DFT results

With r²SCAN, we obtain for niobium arsenide [Pmmn] a formation energy from the elements of -0.8 eV/atom.
Calculations on ScInSe3 [R3c] with r²SCAN yield a formation energy from the elements of -1.3 eV/atom.
With HSE06+D3, we obtain for PbInF7 [Pmmn] a formation energy from the elements of -2.2 eV/atom.
Calculations on LuZnBe(PO4)F4 [I-4m2] with r²SCAN yield a formation energy from the elements of -3.1 eV/atom.
Calculations on Mg2In4SeS7 [P-1] with r2SCAN+rVV10 yield a formation energy from the elements of -1.0 eV/atom.
With GGA-PBEsol, we obtain for LaNb3O9 [Pna2_1] a formation energy from the elements of -2.9 eV/atom.
Calculations on LuMo(PO4)3 [P2_1/c] with r²SCAN yield a formation energy from the elements of -2.5 eV/atom.
Calculations on vanadium antimonate [C2/c] with r2SCAN+D4 yield a formation energy from the elements of -2.0 eV/atom.
With r²SCAN, we obtain for BaCo2Ge2 [I4/mmm] a formation energy from the elements of -0.3 eV/atom.
Calculations on scandium monogermanide [P6_3/mmc] with r²SCAN yield a formation energy from the elements of -0.8 eV/atom.
Calculations on ZnBe2Se3 [Imm2] with r2SCAN+rVV10 yield a formation energy from the elements of -0.9 eV/atom.
With r2SCANh, we obtain for Sr24MoSi7O8 [Pm] a formation energy from the elements of -1.4 eV/atom.
With r²SCAN, we obtain for NaLi4CuAs2 [Cc] a formation energy from the elements of -0.6 eV/atom.
With r²SCAN, we obtain for NaTlCu12Al16Th2O48 [Fm-3] a formation energy from the elements of -2.2 eV/atom.
With r²SCAN, we obtain for molybdenum disilicide [Pnma] a formation energy from the elements of -0.5 eV/atom. Measurements on MoSi2 (I4/mmm) find a formation enthalpy of -132 kJ/mol (298 K, Knudsen effusion).
With optB86b-vdW, we obtain for CuAu7(SeO3)8 [P-1] a formation energy from the elements of -0.5 eV/atom.